Simulation summary

We ran PBE on the (001) surface plane of orthorhombic cobalt monoboride in Pnma, #62 (film thickness 3.9 Å) and found that its DOS within ~0.2 eV of E<sub>F</sub> is 1.230 states/eV per atom. When the (11-20) surface of Al2SbP in R3m (8.2 Å film) is calculated with HSE06, the theoretical E<sub>g</sub>^dir is 1.857 eV. We ran PET-OMAD-S (machine-learned potential) on the (010) surface of SnGe3Te4 in Cm (10.6 Å film) and found that its γ<sub>surf</sub> is 0.4 J/m^2. When a neutral P vacancy in AlB2N2P in Cm (36-atom cell, from the pure elements) is calculated with SCAN (remark: doubtful: it includes the strain energy of another functional's geometry), the ΔE<sub>f</sub> is 3.3 eV. When a 2D form of hexagonal boron nitride in P-6m2, #187 (1L) is calculated with non-SCC DFTB+LJ (tight binding), the theoretical E<sub>g</sub>^dir is 3.937 eV. Measurements on BN (hexagonal (h-BN), P63/mmc) find a smallest direct gap of 6.45 eV (film, doped, 300 K, photocurrent excitation spectroscopy). We ran LDA on the neutral N vacancy (next to 1 Mg) in orthorhombic Sr<sub>4</sub>MgZnN<sub>4</sub> in Cmmm, #65 (pure-element reservoirs, 30-atom supercell) (remark: doubtful: it includes the strain energy of another functional's geometry) and found that its ΔE<sub>f</sub> is 2.0 eV. When orthorhombic ScInN<sub>2</sub> in Pmmn, #59 is calculated with PBE, the effective mass of electrons is 0.93 mₑ. We ran LDA on the (100) surface plane of orthorhombic Fe<sub>3</sub>PtNi<sub>2</sub> in Cmmm, #65 (film thickness 7.3 Å) and found that its theoretical E<sub>g</sub> is 0.0 eV. We ran PBEsol on the (10-10) surface of NiZnSn2 in P-3m1 (14.4 Å film) and found that its DOS within ~0.2 eV of E<sub>F</sub> is 0.438 states/eV per atom. We ran r2SCAN on the neutral Cl vacancy (site 1 of 2) in a sheet of Zr<sub>4</sub>N<sub>4</sub>Cl<sub>3</sub>Br (pure-element reservoirs, 36-atom supercell) and found that its ΔE<sub>f</sub> is 4.4 eV. When the (11-20) surface plane of rhombohedral GaAl<sub>3</sub>As<sub>4</sub> in R3m, #160 (film thickness 4.0 Å) is calculated with LDA, the ionization potential (IP) is 5.7 eV. We ran WC on the (10-10) surface of LaYO3 in R32 (5.2 Å film) and found that its ionization potential (IP) is 3.8 eV. We ran PBE on the (11-20) surface of Si2CGe in P3m1 (3.4 Å film) (remark: doubtful: so small a gap may close between the k-points) and found that its theoretical E<sub>g</sub> is 0.0 eV. We ran PET-OMat-S (machine-learned potential) on the (101) surface plane of tetragonal Th<sub>3</sub>Ge<sub>2</sub> in P4/mbm, #127 (film thickness 7.3 Å) and found that its γ<sub>surf</sub> is 1.4 J/m^2. We ran PBE+D3(BJ) on a sheet of BiNbS2Se2 in Pm (3 layers) (remark: doubtful: the gap is so narrow that the bands may be crossed or inverted) and found that its theoretical E<sub>g</sub> is 0.1 eV. We ran PBEsol on TaNbAs2O10 in P4mm (remark: doubtful: it includes the strain energy of another functional's geometry) and found that its NbAsO<sub>5</sub>–TaAsO<sub>5</sub> mixing energy (P4/nmm endmembers as reference) is 0.409 meV/atom. We ran r²SCAN+D3(BJ) on a sheet of Ga2TeSe in Cm (2 layers) and found that its average nearest-neighbor distance is 2.484 Å, its thickness t measured between outermost atomic centres is 12.47 Å and its mean spacing of neighbouring layers is 7.385 Å. When trigonal TlAlPAs in P3m1, #156 is calculated with rSCAN, the theoretical energy separation between the highest filled and lowest empty states is 0.126 eV. We ran r²SCAN+rVV10 on the (001) surface plane of rock-salt indium(III) nitride (film thickness 11.6 Å) and found that its work function Φ is 4.4 eV. We ran PBEsol on rutile osmium dioxide and found that its volume is 11 Å³/atom. Measurements on it find a volume of 10.75 Å³/atom (diffraction). We ran PBE on GeSe2 in I-42d and found that its length of lattice vector a is 6.062 Å and its cell parameter along the c axis is 9.647 Å. In the lab, it shows a = 5.731, c = 9.691 Å (powder X-ray diffraction). We ran vdW-DF2 on tetragonal LaIrSi<sub>3</sub> in I4mm, #107 (remark: doubtful: it includes the strain energy of another functional's geometry) and found that its E<sub>f</sub> is -0.6 eV per atom. We ran rev-vdW-DF2 on a 2D form of trigonal WSTe in P-3m1, #164 (thickness of 2 layers) and found that its average nearest-neighbor distance is 2.537 Å, its thickness t measured between outermost atomic centres is 10.34 Å and its mean spacing of neighbouring layers is 7.071 Å. We ran r²SCAN+D4 on a neutral Cu-on-Ga antisite in CuGaAl in F-43m (24-atom cell) and found that its DOS within ~0.4 eV of E<sub>F</sub> is 0.278 states/eV per atom. When trigonal NbWSe<sub>2</sub>Te<sub>2</sub> in P3m1, #156 is calculated with PBE+D3(BJ) (remark: doubtful: the average over energy may be far from the value at the Fermi level itself, and can even change the other way), the DOS within ~0.4 eV of E<sub>F</sub> is 0.458 states/eV per atom. When the (11-20) surface plane of trigonal WMoN<sub>2</sub> in P3m1, #156 (film thickness 8.7 Å) is calculated with PW91, the DOS within ~0.2 eV of E<sub>F</sub> is 0.564 states/eV per atom. When the (11-20) surface plane of rhombohedral GaAl<sub>4</sub>PSb<sub>4</sub> in R3m, #160 (film thickness 8.5 Å) is calculated with r2SCAN (remark: doubtful: it includes the strain energy of another functional's geometry), the γ<sub>surf</sub> is 0.6 J/m^2. When rhombohedral chromium silicon telluride in R-3, #148 is calculated with r²SCAN+rVV10 (remark: doubtful: the result may have an error that comes from the set-up or the analysis), the effective mass of electrons is 0.37 mₑ. When the neutral Zr vacancy (site 2 of 2) in cubic Zr<sub>3</sub>Ag in Pm-3m, #221 (32-atom simulation cell, Zr-rich chemical potentials) is calculated with PBE (remark: doubtful: it includes the strain energy of another functional's geometry), the ΔE<sub>f</sub> is 1.7 eV. When monoclinic Sn<sub>3</sub>S<sub>2</sub>Se<sub>4</sub> in Cm, #8 is calculated with r²SCAN+D3(BJ), the average distance from Sn to its 6 nearest neighbors is 2.665 Å. We ran WC on the neutral Al vacancy (next to 1 As and 3 P) in rhombohedral Al<sub>2</sub>PAs in R3m, #160 (pure-element reservoirs, 28-atom supercell) (remark: doubtful: it includes the strain energy of another functional's geometry) and found that its ΔE<sub>f</sub> is 4.9 eV. When tetragonal BaSrTiSnO<sub>6</sub> in I-4, #82 is calculated with r2SCAN, the Hill shear modulus is 101.7 GPa, the VRH-averaged elastic modulus E is 254.7 GPa, the maximum zone-centre phonon frequency ω<sub>max</sub> of the modelled cell is 791.4 cm^-1, the isotropic Poisson ratio (VRH) is 0.252, the v<sub>L</sub> (polycrystal) is 7.029 km/s and the v<sub>t</sub> (polycrystal) is 4.046 km/s.